Q: What does PBEsol give for MgCdZn2O4 (P3m1) (1 + 1 superlattice)?
A: The volume is 13 Å^3/atom.

Task: estimate the PBEsol result for ordered Ba<sub>0.5</sub>Sr<sub>0.5</sub>MoO<sub>3</sub> (P4/mmm).
Answer: volume 13 Å^3/atom

Task: estimate the PET-OMAD-S (machine-learned potential) result for Zr2CN (P-3m1) (1 + 1 superlattice).
Answer: volume 12 Å^3/atom

In the lab, TiN (Fm-3m) shows a volume of 9.49 Å³/atom (diffraction).
Task: estimate the PBEsol result for rocksalt TiN.
Answer: volume 9 Å^3/atom

Q: What does PBE give for ordered Cd<sub>0.5</sub>Zn<sub>0.5</sub>Se<sub>0.5</sub>S<sub>0.5</sub> (Pmm2) (1/1 SL)?
A: The volume is 25 Å^3/atom.

In experiments on NiMn (P4/mmm), the volume is 11.89 Å³/atom (diffraction).
Task: estimate the MEAM (force field) result for NiMn (P-6m2).
Answer: volume 12 Å^3/atom

Q: What does GFN1-xTB (tight binding) give for ordered W<sub>0.5</sub>Mo<sub>0.5</sub>S<sub>2</sub> (P-6m2) (remark: doubtful: it relaxed to a cell whose proportions differ from the given one's by over 8%)?
A: The volume is 17 Å^3/atom.

Task: estimate the PET-OMat-S (machine-learned potential) result for CoPd (R-3m) (2/2 SL).
Answer: volume 13 Å^3/atom